Computed values

CoMn (Pm-3m)
functional: WC
computed band gap: 0.00 eV

CdF6Si (R-3), +2% biaxial strain in the (10-10) plane
functional: DFT-LDA
computed band gap: 4.75 eV

CaO6Sc2Sn (R3)
functional: DD-r²SCANH
computed band gap: 6.46 eV

AlW (Pmma), on the lattice of WIr
functional: HISS
computed band gap: 0.00 eV

As6Ga5In3P2 (R3m), +1.6% biaxial strain in the (0001) plane
functional: CAM-B3LYP
computed band gap: 2.81 eV

Ti2NbSn (Cmcm)
functional: AM05
computed band gap: 0.00 eV

LaOPZn (R-3m), -4.5% uniaxial strain along [11-20]
functional: AM05
computed band gap: 1.01 eV
lab value: unstrained LaOPZn (phase not stated): optical gap = 1.7 eV (direct allowed; weak absorption tail below 3 eV, assigned with bulk data and calculations, optical absorption)

InMgRh2 (Fm-3m)
functional: AM05
computed band gap: 0.00 eV

PdS2Sn (R-3m), on the lattice of PdSnSe2
functional: HSE
computed band gap: 0.00 eV

Al2NiS4 (C2/m)
functional: DFT-LDA
computed band gap: 0.00 eV

Ba2O7Ta2 (Imma), on the lattice of Ba2Bi2O7
functional: r²SCAN+D3(BJ)
computed band gap: 3.26 eV

Cd4SnTe5 (Immm), on the lattice of Pb4SnTe5
functional: HSE
computed band gap: 0.00 eV

Cd2Zn3S2Te3 (R3m)
functional: HSE
computed band gap: 0.95 eV

Hg2Te5Zn3 (R3m)
functional: PBEsol+D3(BJ)
computed band gap: 0.23 eV

CdZn3O4 (R-3m)
functional: SCAN
computed band gap: 0.79 eV
lab value: CdZn3O4 (alloy, P63mc): band gap = 2.46 eV (film, near-band-edge luminescence)

AuCdNi2 (P4/mmm)
functional: WC
computed band gap: 0.00 eV

zinc-blende SZn, +1% uniaxial strain along [110]
functional: GGA-PBEsol
computed band gap: 2.04 eV
lab value: unstrained SZn (sphalerite, F-43m): band gap = 3.6 eV

Zr2AgAl (P4/mmm), +0.5% uniaxial strain along [110]
functional: HSE
computed band gap: 0.00 eV

BiRbSTe (R3m)
functional: DSH
computed band gap: 2.13 eV

Al3InN4 (P3m1), at 4 GPa
functional: QSGW
computed band gap: 3.51 eV

PdTa (Pmma)
functional: HISS
computed band gap: 0.00 eV

rhombohedral BaTiO3 (R3m), -1.6% biaxial strain in the (11-20) plane
functional: HSE
computed band gap: 3.71 eV
lab value: unstrained BaTiO3 (tetragonal, P4mm): band gap = 3.2 eV (approximate)

InTeS (Cmcm), at 3 GPa
functional: PBEsol+D3(BJ)
computed band gap: 0.00 eV

Al2RuY (Cmcm)
functional: HSE
computed band gap: 0.00 eV